First-principles data

Task: estimate the r2SCAN+rVV10 result for CsPbPuS3 (space group P21/m).
Answer: spontaneous magnetization 0.32 T

Q: What does DFT-r2SCAN give for CrSnO4 (space group No. 65)?
A: The spontaneous magnetization is 0.36 T and the spin polarization at the Fermi level is 100 %.

Q: What does r2SCAN+U give for Mn3Cr(PO4)6 (space group No. 146)?
A: The spontaneous magnetization is 0.26 T.

Q: What does r2SCAN+rVV10 give for silver(II) nitrate (space group No. 14)?
A: The spontaneous magnetization is 0.11 T.

Q: What does DFT-r2SCAN give for Ac3NbO6Cl3 (space group No. 11)?
A: The spontaneous magnetization is 0.050 T.

Q: What does r2SCAN+rVV10 give for Ba6Pd2Cu (space group No. 12)?
A: The spontaneous magnetization is 0.017 T and the spin polarization at the Fermi level is 28 %.

Q: What does r2SCAN+U give for BaSr2FeO5 (space group No. 71)?
A: The spontaneous magnetization is 0.35 T and the spin polarization at the Fermi level is 100 %.

Q: What does DFT-r2SCAN give for TiMn2Pt (space group No. 123)?
A: The spontaneous magnetization is 1.15 T and the spin polarization at the Fermi level is -85 %.

Measurements on La2CoMnO6 (P21/c) find a saturation moment per atom of 0.568 μB (powder, 5 K, vibrating-sample magnetometry at 5 T).
Task: estimate the r2SCAN+U result for lanthanum cobalt manganite (space group No. 148).
Answer: spontaneous magnetization 0.59 T

Task: estimate the r2SCAN+rVV10 result for Y6PdTe2 (space group Pnma).
Answer: spontaneous magnetization 0.012 T and spin polarization at the Fermi level 5 %

Q: What does r2SCAN+rVV10 give for BaCaPdGa (space group No. 160)?
A: The spontaneous magnetization is 0.001 T and the spin polarization at the Fermi level is -27 %.

Task: estimate the r2SCAN+rVV10 result for SrPu3Br8 (space group No. 166).
Answer: spontaneous magnetization 0.51 T and spin polarization at the Fermi level 100 %

Task: estimate the r2SCAN+U result for SrV6O11 (space group Cc).
Answer: spontaneous magnetization 0.37 T

Task: estimate the r2SCAN+rVV10 result for La8CN3 (space group No. 12).
Answer: spontaneous magnetization 0.070 T and spin polarization at the Fermi level -10 %

Task: estimate the r2SCAN+rVV10 result for NbP2S6 (space group No. 1).
Answer: spontaneous magnetization 0.058 T

Q: What does r2SCAN+rVV10 give for CuPdF5 (space group C2/c)?
A: The spontaneous magnetization is 0.27 T and the spin polarization at the Fermi level is -100 %.

Task: estimate the r2SCAN+rVV10 result for Sr2Ni3 (space group No. 164).
Answer: spontaneous magnetization 0.056 T and spin polarization at the Fermi level -34 %

Task: estimate the r2SCAN+rVV10 result for YScC (space group P21/m).
Answer: spontaneous magnetization 0.056 T and spin polarization at the Fermi level -6 %

Q: What does r2SCAN+rVV10 give for Sr2Cu (space group No. 12)?
A: The spontaneous magnetization is 0.015 T and the spin polarization at the Fermi level is 1 %.

Task: estimate the r2SCAN+U+rVV10 result for CrIrBr6 (space group C2).
Answer: spontaneous magnetization 0.17 T

Q: What does DFT-r2SCAN give for NiIr2F9 (space group No. 150)?
A: The spontaneous magnetization is 0.23 T and the spin polarization at the Fermi level is -100 %.

Q: What does r2SCAN+rVV10 give for PuSnOSe2 (space group No. 129)?
A: The spontaneous magnetization is 0.48 T and the spin polarization at the Fermi level is 63 %.

Q: What does r2SCAN+rVV10 give for Sr7CaN3 (space group No. 156)?
A: The spontaneous magnetization is 0.018 T and the spin polarization at the Fermi level is 5 %.

Q: What does r2SCAN+rVV10 give for EuGa2I6 (space group No. 146)?
A: The spontaneous magnetization is 0.22 T.